## rhombohedral Pt5Ag3 [No. 166]
DFT-PBEsol results
remark: without LO-TO splitting
ω_max(Γ): 220 cm^-1

## tetragonal Pb4CdS3Se2 [No. 107]
MACE-MPA-0 (machine-learned potential) results
remark: without LO-TO splitting
ω_max(Γ): 225 cm^-1

## rhombohedral LaAuMn2 [No. 160]
hybrid DFT (HSE06) results
remark: not the ground state; without LO-TO splitting
ω_max(Γ): 197 cm^-1

## alpha-V2O5 [Pmmn]
MACE-MPA-0 (machine-learned potential) results
remark: doubtful: it relaxed to a cell whose proportions differ from the given one's by over 8%; without LO-TO splitting
ω_max(Γ): 1019 cm^-1
measured: highest zone-centre phonon 992 cm⁻¹ (Raman spectroscopy)

## LiBaAs [P4/nmm]
DFT-PBEsol results
remark: without LO-TO splitting
ω_max(Γ): 367 cm^-1

## orthorhombic ScGeNO2 [No. 74]
MACE-MPA-0+D3(BJ) (machine-learned potential) results
remark: without LO-TO splitting
ω_max(Γ): 738 cm^-1

## Ag2HgBr2I2 [P1]
GFN1-xTB (tight binding) results
remark: without LO-TO splitting
ω_max(Γ): 160 cm^-1

## orthorhombic BaSr3Co2Pd2N2 [No. 69], +1% biaxial strain parallel to (010)
DFT (r2SCAN) results
remark: without LO-TO splitting
ω_max(Γ): 788 cm^-1

## CSe2 [Cmce], at 1.5 GPa
PET-OMAD-S+D3(BJ) (machine-learned potential) results
remark: doubtful: it relaxed to a cell whose proportions differ from the given one's by over 8%; without LO-TO splitting
ω_max(Γ): 1268 cm^-1

## orthorhombic perovskite YInO3, +3% biaxial strain in (001), no Poisson relaxation
DFT-PBEsol results
remark: without LO-TO splitting
ω_max(Γ): 563 cm^-1
measured: unstrained YInO3 (P63cm): highest zone-centre phonon 611 cm⁻¹ (powder, 295 K, Raman)

## rhombohedral WRu3Si4 [No. 146]
PET-MAD-S 1.6 (machine-learned potential) results
remark: without LO-TO splitting
ω_max(Γ): 416 cm^-1

## rhombohedral W2C [No. 166]
DFT-PBEsol results
remark: without LO-TO splitting
ω_max(Γ): 699 cm^-1

## SrSnSb2O8 [C2/m]
DFT (r2SCAN) results
remark: without LO-TO splitting
ω_max(Γ): 818 cm^-1

## TiCo2Si [Fm-3m]
BLYP results
remark: without LO-TO splitting
ω_max(Γ): 280 cm^-1

## L12 Pt3Ti [No. 221]
PET-MAD-S 1.6 (machine-learned potential) results
remark: without LO-TO splitting
ω_max(Γ): 172 cm^-1

## monoclinic C2F4 [No. 14]
rVV10 results
remark: without LO-TO splitting
ω_max(Γ): 1828 cm^-1